Simulation summary

NiCo₂Fe (space group P4/mmm) / MACE-MPA-0 (machine-learned potential) / heat of formation: -0.01 eV per atom
TiWAl (space group P-6m2) / EAM (force field) / isotropic shear modulus μ (Hill approximation): 24.97 GPa / Hill-averaged Young's modulus: 70.56 GPa / elastic stiffness coefficient c11: 215.4 GPa / elastic stiffness coefficient c12: 122.4 GPa / elastic stiffness coefficient c13: 66.45 GPa / elastic stiffness coefficient c33: 273.9 GPa
InAlPAs (space group Pm), on the lattice of InGaPAs / PW91 / calculated E_gap: 1.08 eV
Sr3Ca3Au2Hg2 (space group Amm2) / PET-OMAD-S (machine-learned potential) / heat of formation: -0.56 eV per atom
Ba2ZnMoO6 (space group Fm-3m), at 4 GPa / hybrid DFT (HSE06) / calculated minimum direct band gap: 3.647 eV
NiMnP (space group P6̄2m), biaxially strained by +1.6% in the (0001) plane / DFT (r2SCAN) / magnetic moment: 1.09 μB/atom
B₂NP (space group R3m) / DFT (PBE) / heat of formation: -0.39 eV per atom
Ni₅Co₅HfCa (space group Cmm2), -1.2% strain applied along the [010] axis / PET-OMat-S (machine-learned potential) / cell volume per atom: 13.1 Å³/atom
NbHf₂N₃ (space group Immm) / DFT (PBE) / density: 11.95 g/cm3 / average nearest-neighbour interatomic distance: 2.231 Å / lattice parameter a: 3.181 Å / unit-cell parameter b: 4.480 Å / c: 9.595 Å / ⟨d⟩ from the Hf site to its 6 NNs: 2.236 Å
BiSbSe₃, two-dimensional (2D) nanosheet, -1% in-plane biaxial strain / DFT (PBE) / E_strained − E_unstrained: 1.654 meV atom⁻¹ / mean in-plane stress (σxx + σyy)/2 (negative in compression): -0.892 N/m
MgAg2SiS4 (space group I-4), +4.5% biaxial strain in the (001) plane, other dimensions held / SevenNet-0 (machine-learned potential) / E_strained − E_unstrained: 28.43 meV atom⁻¹ / half-trace of the in-plane stress tensor (compression negative): 4.137 GPa
wurtzite Si₀.₅Ge₀.₅ (space group P6₃mc) / DFT (PBE) / calculated E_gap: 0.37 eV [observed: Si0.5Ge0.5 (alloy, amorphous): optical gap 1.45 eV (film, hydrogenated a-Si,Ge:H, about 50 at.% Ge, glow discharge, Tauc plot)]
TlNa (space group Cmmm) / DFT (PBE) / cell volume per atom: 28.8 Å³/atom [observed: TlNa (Fd-3m): volume 25.97 Å³/atom (diffraction)]
Zn₃HgCd₂Te₆ (space group P3m1), ordered P3m1 structure with 30% unlike-atom pairs / PBE+D3(BJ) (remark: doubtful: it includes the strain energy of another functional's geometry) / total energy minus that of the P3m1 configuration in which 20% of pairs are unlike: 0.255 meV atom⁻¹
Al2PSb (space group P3m1) / DFT (PBE) / cell volume per atom: 25.2 Å³/atom
ordered AlSb₀.₂₅As₀.₇₅ (space group P4̄3m), biaxially strained by +0.75% in the (001) plane / GFN1-xTB (tight binding) / frequency of the lowest Γ-point optical mode (negative values denote imaginary frequencies): 13.14 cm-1